DFT results

TiNb₅N₆ (space group Cmmm) was studied in PBE, where its V/N equals 11 Å3/atom.

V₃Ti₃Al₂C₄ (space group P3m1) (shear strain of +2.25% between the [0001] and [1-100] directions) was studied in TPSS, where its electronic density of states near the Fermi level (within about 0.4 eV) equals 0.437 states/eV per atom.

Within LDA, Sn₃GeO₄ (space group C2/m) is found to have an electron band mass of 0.37 m_e.

In the lab, PtSi (Pnma) shows a volume of 14.95 Å³/atom (diffraction). PtSi (space group F-43m) was studied in r²SCAN, where its V/N equals 20 Å3/atom.

Al₂Cu (space group I4/mmm) (P = 12 GPa) was studied in PBEsol, where its wavenumber of the lowest-lying optical phonon at the Brillouin zone centre (negative if imaginary) equals 196.3 cm-1.

A 2D form of TaSnS₄ (in-plane uniaxial ε = +0.75%, ⊥ shortest lattice translation) was studied in CHGNet 0.3.0 (machine-learned potential), where its strain energy per atom equals 0.195 meV atom⁻¹ and its uniaxial stress (tension positive) equals 0.182 N/m.

Within PET-MAD-S 1.6 (machine-learned potential), InB₅As₂Sb₄ (space group P3m1) is found to have a bulk modulus of 93 GPa.

Within r2SCAN+D3(BJ), Hg₅ZnP₂BiAs (space group Amm2) (remark: doubtful) is found to have an electronic density of states near the Fermi level (within about 0.2 eV) of 0.153 states/eV per atom.